{"compound": "Eu2Mo3Si4", "space_group": "P2_1/c", "method": "PBE+U", "lattice parameter a [Å]": 7.007, "b-axis lattice constant [Å]": 6.984, "length of lattice vector c [Å]": 6.888, "cell angle beta (conventional cell) [degrees]": 109.2}
{"compound": "WTiCAl", "space_group": "R3m", "method": "PBE", "V/N [A^3/atom]": 13.7}
{"compound": "ordered HgSe0.5Te0.5", "space_group": "R3m", "system": "+2% uniaxial strain along [0001]", "method": "PBE+D3", "V/N [A^3/atom]": 32.6}
{"compound": "WMoO6", "space_group": "P4mm", "system": "+1.6% uniaxial strain along [100], other dimensions held", "method": "MACE-MPA-0 (machine-learned potential)", "total energy per atom referenced to zero strain [meV atom⁻¹]": 3.270, "axial stress under uniaxial loading (tensile positive) [GPa]": 4.454}
{"compound": "SnZnS2", "space_group": "P-6m2", "method": "rev-vdW-DF2", "remark": "doubtful", "orientationally averaged effective hole mass (harmonic average) [m0]": 1.300}
{"compound": "Fe", "space_group": "Im-3m", "system": "started as Fmmm", "method": "PBE", "net spin moment [μB/atom]": 2.04, "measured": "saturation moment per atom = 2.2 μB (bulk)"}
{"compound": "MoP", "space_group": "P-6m2", "system": "at 10 GPa", "method": "r2SCAN+rVV10", "calculated bandgap [eV]": 0.00, "measured": "MoP (P-6m2) at ambient pressure: band gap = 0 eV (a metal, no gap)"}
{"compound": "YFe3", "space_group": "R-3m", "method": "r²SCAN", "V/N [A^3/atom]": 15.8}
{"compound": "Li8HfO6", "space_group": "R-3", "method": "mBJ", "orientationally averaged effective hole mass (harmonic average) [m0]": 1.838}
{"compound": "PdZnP4", "space_group": "Pc", "method": "PBEsol", "formation energy from the elements [eV/atom]": -0.25}
{"compound": "ScPb3B3", "space_group": "R3m", "method": "PBEsol", "density ρ [g cm⁻³]": 7.298, "average nearest-neighbor distance ⟨d_NN⟩ [Å]": 2.058, "lattice parameter a [Å]": 9.275, "length of lattice vector c [Å]": 6.404, "avg. NN distance at the Pb site (3 neighbors) [Å]": 2.576}
{"compound": "ordered CuGa1.5Al1.5", "space_group": "P-4m2", "method": "PBEsol", "V/N [A^3/atom]": 15.0}
{"compound": "half-Heusler MgAuSn", "system": "at 1.5 GPa", "method": "PBE", "V/N [A^3/atom]": 22.5, "measured": "MgAuSn (F-43m) at ambient pressure: volume = 21.95 Å³/atom (diffraction)"}
{"compound": "TiO2(B)", "method": "GFN1-xTB (tight binding)", "remark": "doubtful", "electron band mass [m0]": 2.45, "measured": "TiO2 (anatase, I41/amd): electron mass = 1 m_e (smallest effective mass, slightly oxygen-deficient)"}
{"compound": "Zr2MoRu3Si3", "space_group": "Amm2", "system": "-1% uniaxial strain along [100]", "method": "r²SCAN", "D(E) averaged from about 0.2 eV below to about 0.2 eV above E_F [states/eV per atom]": 0.554, "total energy per atom referenced to zero strain [meV atom⁻¹]": 0.673, "axial stress under uniaxial loading (tensile positive) [GPa]": -1.455}
{"compound": "InGa3O6", "space_group": "R3", "system": "+1.5% uniaxial strain along [0001]", "method": "PBEsol", "total energy per atom referenced to zero strain [meV atom⁻¹]": 1.451, "axial stress under uniaxial loading (tensile positive) [GPa]": 3.523}
{"compound": "ordered SnS0.5Se0.5", "system": "two-dimensional crystal, on the lattice of Ge2SSe", "method": "PBEsol", "ionization energy [eV]": 4.19}
{"compound": "TiMoCN", "space_group": "P3m1", "method": "LDA", "D(E) averaged from about 0.2 eV below to about 0.2 eV above E_F [states/eV per atom]": 0.886, "mean Fermi velocity ⟨v_F⟩ [10⁵ m/s]": 2.594}
{"compound": "Hg3Sb", "space_group": "Pmmm", "system": "at 2 GPa", "method": "PBEsol", "remark": "doubtful: the cells may differ in a second way, such as a distortion that only some of them made, so their differences needn't come from the stated change", "lattice parameter a [Å]": 3.172, "b-axis lattice constant [Å]": 5.447, "length of lattice vector c [Å]": 5.447, "average nearest-neighbor distance ⟨d_NN⟩ [Å]": 3.152, "shortest Sb nearest-neighbour distance [Å]": 3.152, "maximum first-shell Sb–neighbour separation r_max [Å]": 3.172}
{"compound": "Lu2CdS4 thiospinel", "system": "+0.8% biaxial strain in the (001) plane", "method": "PBE", "calculated E_g^dir [eV]": 1.117, "measured": "unstrained Lu2CdS4 (Fd-3m): band gap = 2.5 eV (powder, 300 K, optical)"}
{"compound": "h-BN", "space_group": "P63/mmc", "method": "LDA", "calculated E_g^dir [eV]": 3.428, "measured": "BN (hexagonal (h-BN), P63/mmc): smallest direct gap = 6.4 eV (film, 300 K, photocurrent spectroscopy)"}
{"compound": "Al2NP", "space_group": "P3m1", "system": "+2% biaxial strain in the (11-20) plane", "method": "PBE+D3(BJ)", "calculated bandgap [eV]": 0.00}
{"compound": "TaNbN2", "space_group": "P-6m2", "method": "PET-OMAD-S (machine-learned potential)", "wavenumber of the lowest-lying optical phonon at the Brillouin zone centre (negative if imaginary) [1/cm]": 168.3}
{"compound": "AgYO2", "space_group": "P63/mmc", "system": "-0.5% biaxial strain in the (11-20) plane", "method": "PBEsol", "strain perpendicular to the (11-20) plane [%]": 0.419}
{"compound": "full-Heusler NbFe2Al", "space_group": "Fm-3m", "method": "PBE", "formation energy from the elements [eV/atom]": -0.40}
{"compound": "cuprite Cu2O", "system": "-1.2% biaxial strain in the (001) plane", "method": "rigid-ion Morse (force field)", "V/N [A^3/atom]": 13.0, "measured": "unstrained Cu2O (Pn-3m): volume = 12.97 Å³/atom (diffraction)"}
{"compound": "α-MoSi2", "system": "at 6 GPa", "method": "PBEsol", "lattice parameter a [Å]": 3.165, "length of lattice vector c [Å]": 7.771, "density ρ [g cm⁻³]": 6.492, "average nearest-neighbor distance ⟨d_NN⟩ [Å]": 2.574, "shortest Mo nearest-neighbour distance [Å]": 2.581, "maximum first-shell Mo–neighbour separation r_max [Å]": 2.600, "measured": "MoSi2 (tetragonal, I4/mmm) at ambient pressure: density = 6.24 g/cm³ (X-ray density); MoSi2 (α, tetragonal, I4/mmm) at ambient pressure: a = 3.202, c = 7.843 Å"}
{"compound": "WSe3", "space_group": "P4/mbm", "method": "RPBE", "calculated bandgap [eV]": 0.00}
{"compound": "Pb3Si3N8", "space_group": "P-6", "method": "PBEsol", "remark": "doubtful: it includes the strain energy of another functional's geometry", "formation energy from the elements [eV/atom]": 0.02}
{"compound": "RhCuAl4", "space_group": "P4/mmm", "method": "rSCAN", "D(E) averaged from about 0.2 eV below to about 0.2 eV above E_F [states/eV per atom]": 0.421}
{"compound": "face-centered cubic Co", "method": "LDA", "D(E) averaged from about 0.2 eV below to about 0.2 eV above E_F [states/eV per atom]": 1.110, "mean Fermi velocity ⟨v_F⟩ [10⁵ m/s]": 3.822, "spin polarisation of the electronic states near the Fermi level [%]": -70.77, "largest local spin magnetic moment μ_spin [Bohr magnetons]": 1.598, "measured": "Co (cubic close-packed (fcc), nanocrystalline, Fm-3m): ordered moment = 1.8 μB (film, 21.6 nm, for Co, 300 K, SQUID magnetometry)"}
{"compound": "YAlO3", "space_group": "R-3c", "system": "+1% biaxial strain in the (0001) plane", "method": "r²SCAN", "calculated E_g^dir [eV]": 5.663}